{"compound": "ZnInPS", "space_group": "R3m", "method": "PET-OMAD-S (machine-learned potential)", "average volume per atom [Å³/atom]": 23}
{"compound": "BiNb5", "space_group": "Cmmm", "method": "r²SCAN+D3(BJ)-ATM", "average volume per atom [Å³/atom]": 19}
{"compound": "ZnAu2Sr2Si5", "space_group": "Amm2", "system": "-1% uniaxial strain along [100]", "method": "r²SCAN", "average volume per atom [Å³/atom]": 20}
{"compound": "Hf3SiO8", "space_group": "I-42m", "method": "PET-OMAD-S (machine-learned potential)", "average volume per atom [Å³/atom]": 10}
{"compound": "AuInSn", "space_group": "P42/mmc", "method": "PET-OMAD-S (machine-learned potential)", "average volume per atom [Å³/atom]": 24}
{"compound": "orthorhombic RuB2", "system": "+0.5% biaxial strain in the (010) plane", "method": "optB86b-vdW", "average volume per atom [Å³/atom]": 9, "measured": "unstrained RuB2 (Pmmn): volume = 8.97 Å³/atom (diffraction)"}
{"compound": "MgB2C2", "space_group": "Pnnm", "method": "PET-OMAD-S (machine-learned potential)", "average volume per atom [Å³/atom]": 9}
{"compound": "Y3MgC", "space_group": "Pm-3m", "system": "+3% uniaxial strain along [110]", "method": "AM05", "average volume per atom [Å³/atom]": 24}
{"compound": "Bi2Ag2SeTe3", "space_group": "C2/m", "method": "GGA-PBEsol", "average volume per atom [Å³/atom]": 27}
{"compound": "InGaN2", "space_group": "P-4m2", "system": "at 10 GPa", "method": "GFN1-xTB (tight binding)", "average volume per atom [Å³/atom]": 14}
{"compound": "Ga2Cd2O5", "space_group": "R3m", "method": "HSE", "average volume per atom [Å³/atom]": 13}
{"compound": "AlBiO3", "space_group": "R-3", "method": "DFT-LDA", "average volume per atom [Å³/atom]": 13}